Computed values

Zr2Ta2O9 [No. 10] by r2SCAN => density 6.24 g/cm³, energy above competing phases 30 meV/atom, cohesive energy 7.43 eV/atom
MgHf2N2S2 [No. 166] by rev-vdW-DF2 => volume 15 Å³ per atom
LiGeBS4 [No. 82] by r2SCAN => bulk modulus 47 GPa
Mg2In4Se3S5 [P3m1] by HSE06 => computed least direct gap 1.12 eV
(100)-oriented Zr2Ru6B surface [No. 225] by PBEsol => surface energy 2.8 J/m²
fluorite-type CoSi2 [Fm-3m], (331) surface, no spin by r2SCAN => work function 5.0 eV [measured: CoSi2 (Fm-3m): work function 4.77 eV (photoemission in ultrahigh vacuum)]
HfMo3O8 [No. 186], compare: mixture by PBEsol => band gap in PBEsol 1.10 eV
Ca3AlSb3 [No. 62] by r²SCAN+rVV10 => density 4.15 g/cm³, energy above competing phases -13 meV/atom, cohesive energy 3.70 eV/atom [measured: density 4.14 g/cm³ (theoretical density from unit cell)]
palladium sulfide [No. 131] by HSE06 => computed least direct gap 1.06 eV [measured: PdS (P42/m): band gap 1.6 eV]
W2SiS6 [No. 164] by HSE06 => computed least direct gap 2.14 eV
La3Ti2Ge2Si2N11 [No. 32] by HSE06, on the structure from r²SCAN => electronic permittivity in HSE06 5.56
kesterite-type copper zinc silicon selenide, temperature: 300, mass of: Si, mass: 72.6 by Boltzmann equation in r²SCAN, with Si's mass set to 72.6 => share of the lattice thermal conductivity that is tunnelling between modes at 300 K by the Boltzmann equation in r2SCAN, with one element's mass changed 2.49 %, share of the heat-carrying phonons' scattering that is by four-phonon collisions at 300 K by the Boltzmann equation in r2SCAN, with one element's mass changed 12.8 %, free path beyond which half of the heat is carried at 300 K by the Boltzmann equation in r2SCAN, with one element's mass changed 156.1 nm, lattice thermal conductivity along a at 300 K by the Boltzmann equation in r2SCAN, with one element's mass changed 5.33 W/(m K), lattice thermal conductivity along b at 300 K by the Boltzmann equation in r2SCAN, with one element's mass changed 5.33 W/(m K), lattice thermal conductivity along c at 300 K by the Boltzmann equation in r2SCAN, with one element's mass changed 5.57 W/(m K)
Li3Zr8N12 [No. 65] by r2SCAN => formation energy -1.6 eV per atom
InSnF6 [No. 148] by PBEsol => volume 18 Å³ per atom
Sc3Al5O12 [No. 146] by HSE06 => formation energy -3.3 eV per atom
columbite-type nickel metavanadate [No. 60] by HSE06, on the structure from r²SCAN+U, of the electrons alone, at long wavelengths => refractive index 2.506, birefringence 0.181
(311)-oriented ZnAl3 surface [No. 221] by r2SCAN => work function 4.3 eV
Rh2MoO6 [No. 136] by r²SCANh => computed band gap 0.4 eV
NiRhIn2 [No. 123] by r²SCAN+rVV10 => net magnetic moment 0.0 μB per atom
LiGdTi2O6 [No. 36] by r2SCAN => lowest optical vibration at Γ 72 cm⁻¹
ScInTeSe [R3m] by Meep, on r²SCAN with the gap of HSE06 => wire-grid extinction ratio at 365 nm 39.2 dB, wire-grid transmittance at 365 nm 62 %
VO2F [C2/m] by r²SCAN+U => density 3.11 g/cm³, energy above competing phases 52 meV/atom
Zn2InPSe2 [No. 44] by r²SCAN+rVV10 => formation energy -0.6 eV per atom
CoNi3H8 [No. 221] by r2SCAN (remark: the magnetic order is undecided) => net magnetic moment 0.0 μB per atom
BaAu2SnS4 [I222] by r²SCAN+rVV10 => bulk modulus 35 GPa
MgNiO2 [No. 123], temperature: 300, grain: 20 by Boltzmann equation in the hybrid HSE06 (remark: without scattering by spins) => mean lattice thermal conductivity at 300 K by the Boltzmann equation in HSE06 43.14 W/(m K), lattice thermal conductivity in its worst direction at 300 K by the Boltzmann equation in HSE06 40.66 W/(m K), ratio of the best direction's lattice thermal conductivity to the worst's at 300 K by the Boltzmann equation in HSE06 1.09, mean lattice thermal conductivity in HSE06 at 300 K in grains of 20 nm 11.0 W/(m K)
Ba4NiFeRe2O12 [R-3m] by r2SCAN => formation energy -2.4 eV per atom
PtZn4 [Im-3m] by r2SCAN => root-mean-square Fermi velocity 3.02 10⁵ m/s, plasma frequency along a 1.22 eV, plasma frequency along b 1.22 eV, plasma frequency along c 1.22 eV
Zr3Cu2AlN [No. 227] by PBEsol => density 6.99 g/cm³, energy above competing phases -33 meV/atom, states at Fermi level 0.92 per eV per atom
CaNH [R3m] by vdW-DF3-opt2 => volume 11 Å³ per atom
Ac4IrCSeI [P3m1], wavelength: 633, thickness: 10 by r2SCAN => least plasma energy over polarisations 0.18 eV, ratio of the second-greatest to the greatest of the three principal plasma energies 1, reflectance at 633 nm 30 %, plasmonic quality −ε1/ε2 at 633 nm 0.00, lightness L* 63, redness a* 2
Ge2As2S7 [No. 14] by HSE06 => computed band gap 3.1 eV